Calculated properties

* BiNa₅O₄ (Cm, no. 8): DFT (r2SCAN) V/N 16.2 Å³ per atom
* magnesium diiodide (R3̄m, no. 166): r²SCAN+rVV10 V/N 34.3 Å³ per atom [experiment: MgI2 (P-3m1): volume = 34.18 Å³/atom (150 K, diffraction)]
* PbFCl-type LaOI (P4/nmm): DFT (PBE) V/N 29.9 Å³ per atom [experiment: volume = 26.12 Å³/atom (diffraction)]
* dilithium carbonate (C222₁, no. 20): PBE0 V/N 9.9 Å³ per atom [experiment: Li2CO3 (C2/c): volume = 9.74 Å³/atom (diffraction)]
* Mn₃Li₅P₄ (P4̄m2, no. 115): DFT (r2SCAN) V/N 16.3 Å³ per atom
* MgTiB₂O₆ (R3̄, no. 148): DFT (r2SCAN) V/N 9.1 Å³ per atom
* GdNaK₂Cl₆ (I4/m, no. 87): r²SCAN+rVV10 V/N 28.2 Å³ per atom
* elemental selenium (Pm3̄m, no. 221): DFT (PBE) V/N 22.7 Å³ per atom [experiment: Se (P21/c): volume = 29.81 Å³/atom (299 K, diffraction)]
* FeY₂NaO₄ (P3̄m1, no. 164): r²SCAN+U V/N 14.7 Å³ per atom
* Tl₃AsS₃ (R3c, no. 161): r²SCAN+rVV10 V/N 27.7 Å³ per atom [experiment: Tl3AsS3 (R3m): volume = 26.41 Å³/atom (diffraction)]
* ScNiSr₂O₆ (Fm3̄m, no. 225): r²SCAN+U V/N 11.9 Å³ per atom
* CrCe₂N₃ (Immm, no. 71): DFT (r2SCAN) V/N 13.6 Å³ per atom
* GaZnNi₂ (P4/mmm, no. 123): DFT (r2SCAN) V/N 11.8 Å³ per atom
* rubidium niobate (P4/mbm, no. 127): r²SCAN+rVV10 V/N 13.5 Å³ per atom [experiment: RbNbO3 (P-1): volume = 17.24 Å³/atom (diffraction)]
* NbTe₂Br₂ (C2/m, no. 12): r²SCAN+rVV10 V/N 29.3 Å³ per atom
* Rb5Ni2Pd3F15 (P63/mmc): r²SCAN+U V/N 15.4 Å³ per atom
* CePtSn (P63mc): DFT (r2SCAN) V/N 23.8 Å³ per atom [experiment: CePtSn (Pna21): volume = 23.07 Å³/atom (diffraction)]
* Fe₃Co₂K₅O₁₀ (I4̄, no. 82): r²SCAN+U V/N 15.3 Å³ per atom
* ZrMgN₂ (P3m1, no. 156): DFT (r2SCAN) V/N 12.7 Å³ per atom
* Ta₃CN (P3m1, no. 156): r²SCAN+rVV10 V/N 12.5 Å³ per atom
* MgCd2WO6 (R3): r²SCANh V/N 12.1 Å³ per atom
* Cs3Zn4Sb5O18 (P321): r²SCAN+rVV10 V/N 17.3 Å³ per atom
* TiMn6Ge6 (P6/mmm): DFT (r2SCAN) V/N 13.9 Å³ per atom
* Eu₂BrClF₂ (P4mm, no. 99): DFT (r2SCAN) V/N 20.5 Å³ per atom
* Mn₂HfK₄As₄ (I4̄2m, no. 121): r²SCAN+rVV10 V/N 27.8 Å³ per atom
* Tl2HfF6 (P-3m1): r²SCAN+rVV10 V/N 16.6 Å³ per atom
* MoMnCl₄ (P422, no. 89): r²SCAN+U V/N 27.6 Å³ per atom
* Gd4Pt3Tl4 (P-43m): DFT (r2SCAN) V/N 26.9 Å³ per atom
* BaK₂S₂ (P3̄m1, no. 164): DFT (r2SCAN) V/N 32.8 Å³ per atom
* Ta₂YB₂C (I4/mmm, no. 139): DFT (r2SCAN) V/N 14.3 Å³ per atom
* SrRuP (P213): r²SCAN+rVV10 V/N 21.1 Å³ per atom
* V4C2N (C2/c), no spin: DFT (r2SCAN) V/N 9.8 Å³ per atom